Simulation summary

With PBE, we obtain for MoPAs (Cm, #8) (+2.4% [100] uniaxial strain, lateral dimensions fixed) a DOS near E_F (about ±0.2 eV) of 0.345 states/eV per atom, a strain energy of 8.859 meV per atom and a uniaxial stress σ (positive in tension) of 6.975 GPa.

With PBE, we obtain for Fe25ZrY2Sm2 (Cmmm, #65) an a of 4.995 Å, a unit cell dimension b of 43.15 Å and a unit cell dimension c of 3.938 Å.

Calculations on ZnPbSeTe (R3m, #160) with PBEsol yield a formation energy per atom of -0.32 eV/atom.

With MACE-MPA-0 (machine-learned potential), we obtain for Ni2Pd2GeSi3 (Pm, #6) ((010) plane strained biaxially by -3.6%) a strain energy of 15.26 meV per atom and an avg. in-plane stress (+ = tension) of -4.514 GPa.

Calculations on PtCo2Fe (Pmmm, #47) with r2SCAN yield a net magnetic moment μ of 1.74 Bohr magnetons per atom.

Experimentally, Zr5Si3 (P63/mcm) has a formation enthalpy of -613 kJ/mol. With PBE, we obtain for Mn5Si3-type Zr5Si3 (P63/mcm, #193) a formation energy per atom of -0.83 eV/atom.

Calculations on CoCdF4 (Cmmm, #65) (strained +4.5% in shear between [001] and [100]) with PBEsol yield an average nearest-neighbor distance ⟨d_NN⟩ of 2.052 Å, a shortest Co–neighbor distance in the first coordination shell of 1.987 Å and a longest Co bond length in the first coordination shell of 2.078 Å.

With PBE, we obtain for NaCl-type strontium monotelluride (uniaxial strain ε = +1% along [111]) a strain energy of 0.430 meV per atom and a uniaxial stress σ (positive in tension) of 0.389 GPa.

In the lab, SnO (P4/nmm) shows a band gap of 0.7 eV (indirect, approximate). With rev-vdW-DF2, we obtain for SnO (tin(II) oxide) (Cmce, #64) a computed band gap of 1.33 eV.

With PBE, we obtain for HfSi3C2Ge2 (P3m1) a DOS near E_F (about ±0.2 eV) of 0.331 states/eV per atom.

Calculations on HgBa (Pm-3m, #221) (at the lattice parameters of SrHg) with r2SCAN (remark: without LO-TO splitting) yield an ω_max(Γ) of 94 1/cm.

Calculations on As2FeAlO6 (C2/m) with MACE-MPA-0 (machine-learned potential) yield a B_0 of 112 GPa.

Calculations on VCuCl2F (C2/m) with BLYP yield a largest atomic spin magnetic moment of 2.694 μ_B.

With PET-MAD-S 1.6 (machine-learned potential), we obtain for Ag2FBr (P4/mmm, #123) (remark: without LO-TO splitting) an ω_max(Γ) of 205 1/cm.

With PBEsol, we obtain for HgCs2F4 (I4/mmm, #139) a mean atomic volume of 22.1 Å3/atom.

With PET-MAD-S 1.6+D3(BJ) (machine-learned potential), we obtain for YScInN3 (Imm2) a formation energy per atom of -1.44 eV/atom.

Calculations on Sn3S2Se4 (P-3m1, #164) (P-3m1 ordering, 33% unlike pairs) with PBE+D3(BJ) yield a mean atomic volume of 24.4 Å3/atom.

With PBE, we obtain for beta-lutetium disilicate ((001) plane strained biaxially by +2%) a longest Si bond length in the first coordination shell of 1.652 Å and an out-of-plane strain normal to (001) of -2.119 %.

With PBEsol, we obtain for NiHfGeSi (Pm, #6) ((001) in-plane biaxial strain of +2.4%, no out-of-plane cell relaxation) (remark: doubtful) a strain energy of 15.27 meV per atom.

With non-SCC DFTB (tight binding), we obtain for diamond (carbon) ((111) plane strained biaxially by +1.5%) a strain energy of 10.35 meV per atom and an avg. in-plane stress (+ = tension) of 18.72 GPa.

With LDA+U, we obtain for MoCrO6 (Pm, #6) (remark: doubtful) an effective mass of electrons of 1.38 m0.

In the lab, AgCuS (Cmcm) shows a volume of 18.00 Å³/atom (diffraction). With PET-OMat-S (machine-learned potential), we obtain for AgCuS (copper silver sulfide) (Cmcm, #63) a mean atomic volume of 18.9 Å3/atom.

With optB88-vdW, we obtain for HgCdBr2I2 (P-4m2, #115) (remark: doubtful) a hole effective mass (harmonic mean over directions) of 0.628 m0.

Calculations on cubic perovskite strontium ferrate(IV) with CHGNet 0.3.0 (machine-learned potential) yield a mean atomic volume of 12.0 Å3/atom.